At the MACE-MPA-0 (machine-learned potential) level, AlGaO₈Sc₂Zn₂ (space group Pm) shows a G_H of 62.94 GPa, a Young's modulus E in the Hill approximation of 167.3 GPa, a Poisson's ratio (Hill) of 0.329, a longitudinal sound velocity v_l (polycrystalline) of 7.302 km/s, a S-wave velocity of the polycrystalline material of 3.688 km/s and an elastic-constant Debye temperature T_D of 546.7 K.
At the GGA-PBE level, Cd₂HgS₂Se (space group P3m1) shows a G_H of 15.77 GPa, a Young's modulus E in the Hill approximation of 42.75 GPa, a single-crystal elastic constant C11 of 75.42 GPa, a single-crystal elastic constant C12 of 38.63 GPa, a single-crystal elastic constant C13 of 33.52 GPa and a single-crystal elastic constant C33 of 81.08 GPa.
According to PET-OMat-S (machine-learned potential), Al₃AsSb₂ (space group P3m1) has a G_H of 30.42 GPa, a Young's modulus E in the Hill approximation of 76.54 GPa, a single-crystal elastic constant C11 of 97.37 GPa, a single-crystal elastic constant C12 of 32.91 GPa, a single-crystal elastic constant C13 of 26.23 GPa and a single-crystal elastic constant C33 of 109.4 GPa.
At the PET-OMAD-S (machine-learned potential) level, As₂In₄NP (space group Pm) shows a G_H of 27.81 GPa, a Young's modulus E in the Hill approximation of 73.22 GPa, a Poisson's ratio (Hill) of 0.316, an empirical-model Hv of 4.199 GPa, a longitudinal sound velocity v_l (polycrystalline) of 4.267 km/s and a S-wave velocity of the polycrystalline material of 2.211 km/s.
At the rev-vdW-DF2 level, zinc-blende ZnSe (space group F-43m) shows a G_H of 25.74 GPa, a Young's modulus E in the Hill approximation of 67.40 GPa, a Poisson's ratio (Hill) of 0.309, a longitudinal sound velocity v_l (polycrystalline) of 4.278 km/s and a S-wave velocity of the polycrystalline material of 2.248 km/s. As measured, it has a shear modulus of 28.9 GPa (polycrystal, ultrasonic pulse-echo overlap), a Young's modulus of 67 GPa (zincblende), a Poisson's ratio of 0.28 (polycrystal, CVD), a longitudinal speed of sound of 4.58 km/s and a transverse speed of sound of 2.46 km/s.
At the PET-OMat-S (machine-learned potential) level, Hf₂N₃V (space group I4/mmm) shows a G_H of 129.9 GPa, a Young's modulus E in the Hill approximation of 331.4 GPa, a single-crystal elastic constant C11 of 447.9 GPa, a single-crystal elastic constant C12 of 207.8 GPa, a single-crystal elastic constant C13 of 108.8 GPa and a single-crystal elastic constant C33 of 475.2 GPa.
According to PET-OMAD-S (machine-learned potential), AsIn₃NP (space group P3m1) has a G_H of 27.57 GPa, a Young's modulus E in the Hill approximation of 73.27 GPa, a single-crystal elastic constant C11 of 108.6 GPa, a single-crystal elastic constant C12 of 49.57 GPa, a single-crystal elastic constant C13 of 47.40 GPa and a single-crystal elastic constant C33 of 139.6 GPa.
According to PET-OMAD-S (machine-learned potential), NaBiV2O7 (space group C2) has a G_H of 20.57 GPa and a Young's modulus E in the Hill approximation of 53.31 GPa.
According to PET-MAD-S 1.6 (machine-learned potential), S₅TaV (space group P2/m) has a G_H of 23.28 GPa and a Young's modulus E in the Hill approximation of 61.23 GPa.
According to MACE-MPA-0 (machine-learned potential), PdTe₂ (palladium ditelluride) (space group Pa3̄) has a G_H of 22.69 GPa, a Young's modulus E in the Hill approximation of 60.11 GPa, a single-crystal elastic constant C11 of 90.49 GPa, a single-crystal elastic constant C12 of 40.45 GPa, a single-crystal elastic constant C44 of 21.25 GPa and a Poisson's ratio (Hill) of 0.325.
According to GFN1-xTB (tight binding), Al₃AsP₂ (space group Imm2) has a G_H of 35.41 GPa and a Young's modulus E in the Hill approximation of 90.81 GPa.
At the PW91+U level, GeO₄Si (space group Cmmm) shows a G_H of 158.7 GPa and a Young's modulus E in the Hill approximation of 390.2 GPa.